Computed values

tetragonal TiMgCu2Se4 (I-42m)
functional: HSE06
calculated electronic band gap: 1.74 eV

orthorhombic Sr3SiO (Imma)
functional: r2SCAN+rVV10
calculated electronic band gap: 0.35 eV
measured: Sr3SiO (Pnma): optical gap = 0.84 eV (from a Tauc plot for a direct gap, at room temperature, by diffuse reflectance, on a pressed powder)

trigonal Mg2PbRb3F9 (P-3m1)
functional: r2SCAN
calculated electronic band gap: 5.83 eV

cubic NiNa6Cl8 (Fm-3m)
functional: HSE06
calculated electronic band gap: 4.64 eV